Computed values

Crystal & Symmetry & Case & Theory & Volume [Å³/atom] & measured \\
\hline
Pd3Ca2Ba2HgO8 & P4/mmm & - & PET-OMat-S (machine-learned potential) & 16.6 & - \\
Ti2ZrN3 & P-3m1 & +1.5% biaxial strain parallel to (0001) & DFT (PBEsol) & 10.3 & - \\
Sn2Ni3Tb & P-62m & - & DFT (PBE) & 17.6 & - \\
CrLaGe3 & P6_3/mmc & -2% biaxial strain parallel to (0001) & DFT (PBEsol) & 17.8 & unstrained CrLaGe3 (P63/mmc): volume 19.20 Å³/atom (295 K, diffraction) \\
ordered In0.25Ga0.75Sb & I-42m & ordered, space group Fmm2 & PET-OMat-S (machine-learned potential) & 31.6 & - \\
CdYCsSe3 & Cmcm & +1% biaxial strain parallel to (010) & AM05 & 32.2 & unstrained CdYCsSe3 (Cmcm): volume 30.91 Å³/atom (153 K, diffraction) \\
CrPdO2 & C2/m & - & DFT (PBEsol) & 10.8 & - \\
ordered Hf0.5Zr0.5O2 & P2_1/m & -2% biaxial strain parallel to (001) & DFT (PBEsol) & 10.7 & - \\
AlSc2N3 & I4/mmm & - & PET-OMat-S+D3(BJ) (machine-learned potential) & 10.4 & - \\
In2GeGa2Te5 & R3m & -1.5% biaxial strain parallel to (0001) & DFT (PBEsol) & 26.3 & - \\
NbTiSr2O6 & P4/mmm & +1% biaxial strain parallel to (001) & SevenNet-0 (machine-learned potential) & 13.2 & - \\
V2NbTaN4 & Pmm2 & +2% biaxial strain parallel to (001) & DFT (PBE) & 10.2 & - \\
NiAs-type TiAs & P63/mmc & +0.8% biaxial strain in the (0001) plane & PET-MAD-S 1.6 (machine-learned potential) & 17.9 & - \\
molybdenum diboride & P6_3/mmc & - & r²SCAN+rVV10 & 9.1 & MoB2 (P6/mmm): volume 8.36 Å³/atom (diffraction) \\
CoNiNa2As2 & P-4m2 & -0.75% biaxial strain parallel to (110) & PET-OMat-S (machine-learned potential) & 17.9 & - \\
NaSb & F-43m & - & DFT (PBEsol) & 40.5 & NaSb (P21/c): volume 29.80 Å³/atom (diffraction) \\
nickel germanide & P6_3/mmc & - & DFT (PBE) & 14.4 & NiGe (Pnma): volume 13.40 Å³/atom (diffraction) \\
BAl3As4 & Amm2 & +1.5% biaxial strain parallel to (100) & PET-OMat-S+D3(BJ) (machine-learned potential) & 20.9 & - \\
beta-silicon nitride & - & - & DFT (r2SCAN) & 10.4 & volume 10.39 Å³/atom (200 K, diffraction) \\
Hg2Cd2S2TeSe & Pm & [001] axis strained uniaxially by +1.6% & DFT (PBE) & 30.0 & - \\
CuMgO2 & Pm & - & DFT (PBE) & 12.4 & - \\
Al3PAs2 & Imm2 & - & GFN1-xTB (tight binding) & 21.5 & - \\
InSc6YN8 & Cmmm & +4.5% biaxial strain parallel to (001) & DFT (PBE) & 13.0 & - \\
InB2N2Sb & P3m1 & - & rev-vdW-DF2 & 12.2 & - \\
bcc lithium metal & - & initial space group I-43d & DFT (PBEsol) & 20.1 & volume 21.05 Å³/atom (20 K, diffraction) \\
Pb4SSe2Te & Pmm2 & pressure: 4.5 GPa & optB86b-vdW & 27.6 & - \\
w-boron arsenide & - & - & DFT (LDA) & 13.3 & BAs (F-43m): volume 13.63 Å³/atom (diffraction) \\
Al5InP6 & Cm & - & SevenNet-0 (machine-learned potential) & 21.6 & - \\
MoZrN2 & P4/mmm & - & RPBE & 11.3 & - \\
Sr2VSnS6 & P-3m1 & at 4.5 GPa & PET-OMat-S (machine-learned potential) & 21.4 & - \\
SnMn2BaO6 & P4/mmm & pressure: 1.5 GPa & SevenNet-l3i5 (machine-learned potential) & 12.1 & - \\
lithium metatitanate & Immm & - & DFT (PBE) & 8.8 & Li2TiO3 (C2/c): volume 8.86 Å³/atom (diffraction) \\